First-principles data

In experiments on Tc (P63/mmc), the longitudinal speed of sound is 6220 m/s (hcp, polycrystal, 298 K), the transverse speed of sound is 3270 m/s, or 3.27 km/s (hcp, polycrystal, 298 K) and the Debye temperature is 411 K (A3).
Q: What does BLYP give for hcp Tc (space group P63/mmc)?
A: The longitudinal sound velocity is 6.25 km/s, the shear sound velocity is 3.31 km/s and the Debye characteristic temperature is 446 K.

Measurements on SnPtHf (F-43m) find a volume of 20.94 Å³/atom (diffraction).
Q: What does PBE+D3 give for half-Heusler SnPtHf?
A: The mean atomic volume is 21 Å^3/atom.

When Pd3P2S8 (P-3m1) is measured, the volume is 22.54 Å³/atom (diffraction).
Task: estimate the r2SCAN result for Pd3P2S8 (space group P-3m1).
Answer: mean atomic volume 24 Å^3/atom

Q: What does LDA give for tetragonal CsPb2Br5 (space group I4/mcm)?
A: The mean atomic volume is 31 Å^3/atom.